First-principles data

formula	space group	case	experiment	functional	remark	result
Pb$_{2}$Sn$_{6}$TeSe$_{7}$	I4/mmm	-	-	PET-OMAD-S (machine-learned potential)	without LO-TO splitting	top zone-centre optical mode 133 cm^-1
TaSi$_{2}$C$_{3}$	P3m1	-	-	rev-vdW-DF2	-	N(E) within ~0.2 eV of E$_{F}$ 0.448 states/eV per atom
C$_{14}$H$_{24}$Ge$_{2}$	C2/m	-	-	DSH	-	theoretical E$_{g}$ (direct) 7.780 eV
Ga$_{2}$Au$_{2}$Pt$_{3}$	R-3m	-	-	r²SCAN	-	cell volume per atom 17 Å³ per atom
NpF3	P63/mmc	-	-	HSE	-	magnetic moment 1.0 μB per atom
Cu$_{2}$GeSe$_{2}$Te	Imm2	-	-	PET-OMat-S (machine-learned potential)	without LO-TO splitting	top zone-centre optical mode 245 cm^-1
C$_{32}$H$_{16}$O$_{6}$	P2$_{1}$/c	at 3 GPa	-	HSE06+D3(BJ)	doubtful: the cell isn't fully relaxed	theoretical electronic band gap 1.5 eV
Au4Ag4Si	I4/mmm	-	-	r²SCAN+SOC	-	N(E) within ~0.2 eV of E$_{F}$ 0.275 states/eV per atom
NbTaSe	I4mm	-	-	HSE06+D3(BJ)	doubtful: it includes the strain energy of another functional's geometry	E$_{f}$ -0.6 eV per atom
CTe2	Pbcn	at 1.5 GPa	-	DFT-LDA	-	cell volume per atom 27 Å³ per atom
CoMg$_{2}$Li$_{9}$O$_{3}$	P-3m1	-	-	TM	-	N(E) within ~0.4 eV of E$_{F}$ 0.381 states/eV per atom; spin polarisation in the vicinity of the Fermi level -23.51 %; maximum site-projected spin moment 1.754 μ_B
monoclinic HfMoSn2Se8 (hafnium molybdenum tin selenide)	C2/m, monoclinic	(010) biaxial strain, ε = -1.5%	-	HSE	-	magnetic moment 0.2 μB per atom
RuGe	Pnma	-	-	GGA-PBEsol	-	cell volume per atom 14 Å³ per atom
V3TeSe5	Cm	-	-	PBEsol+DMFT	-	maximum long-time d-shell magnetic moment in the paramagnetic phase 0.604 μ_B; maximum equal-time d-shell moment 1.946 μ_B; m*/m$_{band}$ 1.451
TlSrBa$_{2}$O	P4/mmm	-	-	MACE-MPA-0 (machine-learned potential)	-	cell volume per atom 32 Å³ per atom
In$_{2}$Ba$_{2}$O$_{5}$	Ima2	+1% uniaxial strain along [010]	In2Ba2O5 (Ima2): optical gap 2.94 eV (at an unstated temperature, by diffuse reflectance spectroscopy, on a polycrystal)	DFT-LDA	-	theoretical electronic band gap 0.9 eV
GaYCl$_{6}$	Fm-3m	-	-	HSE	-	Hill-averaged Poisson ratio 0.297; longitudinal wave velocity of the polycrystalline aggregate 5.372 km/s; transverse acoustic velocity v$_{T}$ in polycrystalline form 2.888 km/s; θ$_{D}$ from elastic constants 305.6 K
GaNiHf	P-62m	+2% uniaxial strain along [0001]	-	GGA-PBEsol	-	N(E) within ~0.2 eV of E$_{F}$ 0.401 states/eV per atom
GaAlPSb	P-4m2	-	-	GGA-PBEsol	-	C$_{33}$ 101.6 GPa; C$_{44}$ 45.66 GPa; Hill-averaged Poisson ratio 0.263; theoretical Vickers hardness (H$_{v}$, empirical model) 5.616 GPa; longitudinal wave velocity of the polycrystalline aggregate 5.213 km/s; transverse acoustic velocity v$_{T}$ in polycrystalline form 2.956 km/s
rock-salt NpS	-	-	-	r²SCAN	-	cell volume per atom 22 Å³ per atom
Ta$_{2}$VScO$_{8}$	P2	-3% biaxial strain in the (001) plane	-	HSE	-	magnetic moment 0.2 μB per atom
Zn$_{3}$Cd$_{3}$S$_{2}$Se$_{4}$	Pm	-	-	r²SCAN	-	CBM effective mass 0.13 m0
RuMoNb$_{2}$	P4/mmm	on the lattice of Nb2MoCo	-	GGA-PBEsol	-	theoretical electronic band gap 0.0 eV
double perovskite UMgBa$_{2}$O$_{6}$	-	-	-	PBEsol+D4	-	theoretical electronic band gap 2.1 eV